We ran PET-MAD-S 1.6 (machine-learned potential) on the (100) face of Au3Ag2In2 intermetallic (C2/m, no. 12) (9.2 Å thin film) (remark: doubtful: the cells may differ in a second way, such as a distortion that only some of them made, so their differences needn't come from the stated change) and found that its surface energy σ is 0.8 J/m². When the (11-20) face of barium hafnium arsenide (BaHfAs2) (P63/mmc, no. 194) (10.0 Å thin film) is calculated with DFT (LDA), the electronic DOS in a window of about ±0.2 eV centered on the Fermi energy is 0.267 states/eV per atom. We ran hybrid DFT (HSE06) on potassium strontium thorium selenide (K2SrThSe4) (P2/m, no. 10) and found that its computed largest energy gap near the Fermi level is 2.805 eV and its computed energy gap between occupied and unoccupied states is 2.805 eV. We ran BEEF-vdW on Li substituting for Hg in Cu2HgSnTe4 (I-42m) (1 in 5) and found that its computed energy gap between occupied and unoccupied states is 0.000 eV. When Ag2SbAsSe2 (Pmn21, no. 31) is calculated with MN15-L, the absorption edge at α = 10 μm⁻¹ is 1.358 eV, the spectral reflectance at 589 nm is 32.95 %, the imaginary part of the refractive index at 589 nm is 0.892, the refractive index at 193 nm is 2.041 and the imaginary part of the refractive index at 193 nm is 1.720. We ran DFT (r2SCAN) on TiNbAl6 intermetallic (C2/m, no. 12) and found that its electronic DOS in a window of about ±0.2 eV centered on the Fermi energy is 0.315 states/eV per atom. When the (110) face of titanium manganese cobalt germanide (TiMnCoGe) (F-43m, no. 216) (6.1 Å thin film) is calculated with DFT (r2SCAN) (remark: doubtful), the total magnetic moment per atom is 0.8 μB/atom. When the (100) face of ordered Ga0.5Al0.5Sb (Pca21, no. 29) (15.0 Å thin film) is calculated with HSEsol, the computed bandgap energy is 0.6 eV. When Zr2VPt (P4/mmm) is calculated with PBEsol+DMFT, the largest long-lived d-shell local moment in the paramagnetic state is 1.058 μ_B and the max. instantaneous d moment is 2.152 μ_B. When the (010) surface of Ca2Pd2Bi (C2/c) (11.3 Å film) is calculated with vdW-DF, the electronic DOS in a window of about ±0.2 eV centered on the Fermi energy is 0.411 states/eV per atom. When zirconium niobium nitride (ZrNb5N6) (P-6m2, no. 187) is calculated with DFT-PBEsol, the electronic DOS in a window of about ±0.4 eV centered on the Fermi energy is 0.251 states/eV per atom. When the (100) face of YPd2Zn4 intermetallic (P42/mnm, no. 136) (3.7 Å thin film) is calculated with hybrid DFT (HSE06) (remark: doubtful: it includes the strain energy of another functional's geometry), the surface energy σ is 1.3 J/m². We ran hybrid DFT (HSE06) on the (010) surface of Mg2Zn3SSe4 (Cm) (4.0 Å film) and found that its computed bandgap energy is 3.8 eV. We ran BEEF-vdW on neutral Pb_Bi in lead bismuth sulfide (PbBi2S4) (R-3m, no. 166) (28-atom supercell, referenced to the pure elements) (remark: doubtful: it includes the strain energy of another functional's geometry) and found that its ΔEf is 0.4 eV. When Ta_Hf in ordered Hf0.5Ti1.5Al (P-3m1, no. 164) (substitution level 1/6) is calculated with DFT (LDA), the electronic DOS in a window of about ±0.4 eV centered on the Fermi energy is 1.000 states/eV per atom. We ran DFT-PBEsol on Mn substituting for Mo (4-fold site) in β′-MoO3 (P21/c) (1 in 8) and found that its M_tot per cell is 1 μ_B and its largest on-site spin moment is 0.681 μ_B. When neutral V_S (next to 2 Pt and 1 Ta) in Pt2TaS2Se4 (Cm, no. 8) (27-site supercell) is calculated with DFT (r2SCAN), the electronic DOS in a window of about ±0.4 eV centered on the Fermi energy is 0.349 states/eV per atom. We ran hybrid DFT (HSE06) on the (110) face of MgZrIrIn intermetallic (F-43m, no. 216) (6.9 Å thin film) and found that its computed bandgap energy is 0.0 eV. When the (110) face of HfZrRuCo intermetallic (F-43m, no. 216) (9.0 Å thin film) is calculated with PET-OMat-S (machine-learned potential), the surface energy σ is 1.7 J/m². When the (110) surface of Hf8C2N3 (C2/m) (11.0 Å film) is calculated with DFT (r2SCAN), the surface energy σ is 2.3 J/m². When neutral Ag_Ni (site 1 of 3) in lanthanum nickel silver phosphide (La2Ni4AgP3) (P-4m2, no. 115) (30-site supercell) is calculated with DFT-PBEsol, the electronic DOS in a window of about ±0.4 eV centered on the Fermi energy is 0.514 states/eV per atom. When stishovite (SiO2) (P42/mnm) is calculated with MACE-MPA-0 (machine-learned potential), the volume is 8 Å^3/atom. In experiments on it, the volume is 7.77 Å³/atom (diffraction). When the (010) face of mercury zinc sulfide (Hg2ZnS3) (Cmc21, no. 36) (3.5 Å thin film) is calculated with DFT (r2SCAN), the surface energy σ is 0.2 J/m². When neutral Pt_i in strontium magnesium platinum germanide (SrMg2PtGe) (I4mm, no. 107) (25-atom supercell, referenced to the pure elements) is calculated with LAK (remark: doubtful: it includes the strain energy of another functional's geometry), the ΔEf is 0.3 eV. We ran DFT-PBEsol on a neutral Cr vacancy (site 1 of 2) in Cr4SnSe8 (R-3m) (26-atom cell) and found that its electronic DOS in a window of about ±0.4 eV centered on the Fermi energy is 0.483 states/eV per atom, its spin polarization near the Fermi level is 48.81 %, its M_tot per cell is 15.43 μ_B and its largest on-site spin moment is 2.680 μ_B. We ran hybrid DFT (HSE06) on the (110) face of magnesium chromium oxide (Mg2Cr2O7) (C2/m, no. 12) (14.8 Å thin film) and found that its computed bandgap energy is 1.1 eV. We ran DFT (r2SCAN) on Ca substituting for Ba (9-fold site) in Ba3Hf2O7 (I4/mmm) (1 in 6) (remark: doubtful: the result may have an error that comes from the set-up or the analysis) and found that its mean distance between the dopant and its 9 nearest neighbours is 2.765 Å. When sodium tantalum sulfide (Na3TaS4) (I-42m, no. 121) is calculated with SevenNet-0 (machine-learned potential), the formation enthalpy is -1.1 eV atom⁻¹. We ran DFT (r2SCAN) on Zn_Ga in GaTi4GeN2 (P-6m2, no. 187) (substitution level 1/4) and found that its energy of substitution is 0.6 eV. When Sb_Al in AlV2C MAX phase (P63/mmc, no. 194) (substitution level 1/8) is calculated with r2SCAN+SOC, the electronic DOS in a window of about ±0.4 eV centered on the Fermi energy is 0.566 states/eV per atom. When neutral V_La in LaPd4Ag2 intermetallic (I4/mmm, no. 139) (28-site supercell) is calculated with DFT (r2SCAN) (remark: doubtful: the average over energy may be far from the value at the Fermi level itself, and can even change the other way), the electronic DOS in a window of about ±0.4 eV centered on the Fermi energy is 0.419 states/eV per atom. We ran DFT-PBEsol on the (100) face of ordered Sr3In0.5Al0.5 (I4/mmm, no. 139) (11.4 Å thin film) and found that its surface energy σ is 0.5 J/m².